First-principles data

(100)-oriented α-WB surface (I41/amd, No. 141), 4.7 Å thick film | r²SCAN+SOC (remark: doubtful: it includes the strain energy of another functional's geometry) | γ_surf: 3.71 J/m^2
rhombohedral LaPtNiAl (R3m, No. 160), neutral nickel interstitial (Ni_i), 32 atoms per supercell | HSE06 hybrid DFT | DOS within ~0.4 eV of EF: 0.462 states/eV per atom
trigonal In2Ga2PAs3 (P3m1, No. 156), neutral indium vacancy (VIn) (next to 4 As), 32-atom host supercell, chemical potentials taken from the elemental phases | MS2 (remark: doubtful: it includes the strain energy of another functional's geometry) | E_form: 2.90 eV
(100)-oriented tetragonal Zr4N5 surface (I4/m, No. 87), 3.6 Å thick film | HSE06 hybrid DFT (remark: doubtful: it includes the strain energy of another functional's geometry) | γ_surf: 1.52 J/m^2
triclinic AgCN4H4 (P-1, No. 2), neutral hydrogen interstitial (H_i), 40 atoms per supercell | rVV10 (remark: doubtful: differences from other cells or methods may come from unequal k-meshes, smearings or other settings) | highest spin moment of any atom: 0.200 μB
(11-20)-oriented rhombohedral V2ZnN surface (R-3m, No. 166), 7.1 Å thick film | optB88-vdW (remark: doubtful: it includes the strain energy of another functional's geometry) | γ_surf: 2.58 J/m^2
trigonal Al (P31m, No. 157), neutral vacancy (VAl) (site 1 of 4), 54 atoms per supercell | mBEEF | DOS within ~0.4 eV of EF: 0.431 states/eV per atom
hexagonal SnO2 (P63/mmc, No. 194) | MS2 | atomic volume: 29.0 Å^3/atom; vs measured: SnO2 (P42/mnm): volume = 11.92 Å³/atom (diffraction)
hexagonal MgPbSSe (P-6m2, No. 187) | SCAN+rVV10 (remark: doubtful) | electron effective mass m*: 0.70 m0
(101)-oriented tetragonal TiNb2Ru3 surface (P4/mmm, No. 123), 11.6 Å thick film | DFT (PBEsol) | DOS within ~0.2 eV of EF: 0.665 states/eV per atom
AgCu2 (P-3m1), (11-20) surface, 5.4 Å film | PET-MAD-S 1.6 (machine-learned potential) | γ_surf: 1.37 J/m^2
L10 NiPt (P4/mmm, No. 123), silver at the nickel position (AgNi), 1 out of 16 | r2SCAN meta-GGA | lattice parameter a: 2.717 angstrom | unit-cell edge length c: 3.608 angstrom | mean distance between the dopant and its 12 nearest neighbours: 2.722 angstrom | volume change per atom: 1.571 %
monoclinic In3Al2P5 (Cm, No. 8), neutral aluminum-on-indium antisite (AlIn) (site 2 of 3), 30 atoms per supercell | r2SCAN meta-GGA | computed maximum bandgap in the neighbourhood of the Fermi energy: 1.902 eV | computed energy gap between occupied and unoccupied states: 1.902 eV; vs measured: In3Al2P5 (alloy, P63mc): band gap = 2.23 eV (nanostructure, 300 K, photoluminescence)
La8AgGa2 (C2/m), (010) surface, 7.7 Å film | HSE06 hybrid DFT | DOS within ~0.2 eV of EF: 0.919 states/eV per atom
(100)-oriented orthorhombic InAl4As3Sb2 surface (Imm2, No. 44), 8.4 Å thick film | HSE06 hybrid DFT | computed lowest direct bandgap: 1.762 eV
monoclinic ZnCdHg4Se2Te4 (C2, No. 5) | PET-OMAD-S (machine-learned potential) (remark: doubtful: it relaxed to a cell whose proportions differ from the given one's by over 8%) | atomic volume: 28.0 Å^3/atom
trigonal NiCuAl3 (P3m1, No. 156) | MS-PBEl (remark: doubtful: it includes the strain energy of another functional's geometry) | ΔEf: -0.45 eV atom⁻¹
monoclinic Ba3TcO6 (C2/m, No. 12) | DFT (PBEsol) | lowest optical-branch frequency at the BZ center (negative for an imaginary mode): 72.02 1/cm
orthorhombic Sr3CoRh2Ir3Ge6 (F222, No. 22) | MS-PBEl | DOS within ~0.4 eV of EF: 0.316 states/eV per atom
Al6As5Sb (R3), Te substituting for Sb, 1 in 4 | DFT (PBEsol) | computed maximum bandgap in the neighbourhood of the Fermi energy: 1.313 eV | computed energy gap between occupied and unoccupied states: 0.000 eV
TiRu2Ge, (110)-oriented film, ~8 Å thick, outermost Ge replaced by Si | HSE06 hybrid DFT | DOS within ~0.2 eV of EF: 0.293 states/eV per atom
(100)-oriented tetragonal CaCu2GeS4 surface (I-42m, No. 121), 14.5 Å thick film | HSE06 hybrid DFT | electron affinity (EA): 3.50 eV
monoclinic ScCuSnS3 (P21/m, No. 11), mercury at the copper position (HgCu), 1 out of 6 | r²SCAN+SOC (remark: doubtful: it includes the strain energy of another functional's geometry) | substitution energy: 2.09 eV
orthorhombic CoRuPt2Ni6Al6 (Imm2, No. 44) | r2SCAN meta-GGA | mean interatomic distance between ruthenium and its 14 nearest neighbouring atoms: 2.711 angstrom
La6P5S (C2/m) | HISS | DOS within ~0.4 eV of EF: 0.163 states/eV per atom
Ta4Al5 (I4/mmm), Pb substituting for Al (next to 8 Al and 4 Ta), 1 in 15 | r²SCAN+rVV10 | DOS within ~0.4 eV of EF: 0.414 states/eV per atom
monoclinic AgCdPS4 (C2, No. 5) | r2SCAN meta-GGA | volumetric mass density: 3.685 g cm⁻³ | ⟨dNN⟩: 2.190 angstrom | mean interatomic distance between cadmium and its 4 nearest neighbouring atoms: 2.553 angstrom
rhombohedral Ta7Cr6 (R-3m, No. 166) | MACE-MPA-0 (machine-learned potential) | lowest optical-branch frequency at the BZ center (negative for an imaginary mode): 44.96 1/cm
Lu2MoWN6 (R3) | DFT (PBEsol) | computed energy gap: 1.33 eV
CdAt2, freestanding sheet | r2SCAN meta-GGA | electron affinity (EA): 3.72 eV
monoclinic WAlO4 (C2/m, No. 12), germanium at the aluminum position (GeAl), 1 out of 6 | r2SCAN meta-GGA | substitution energy: 4.50 eV
trigonal In3Ga5Sb8 (P3m1, No. 156), lead at the gallium position (PbGa) (site 1 of 5), 1 out of 15 | HSE06 hybrid DFT | computed energy gap between occupied and unoccupied states: 0.000 eV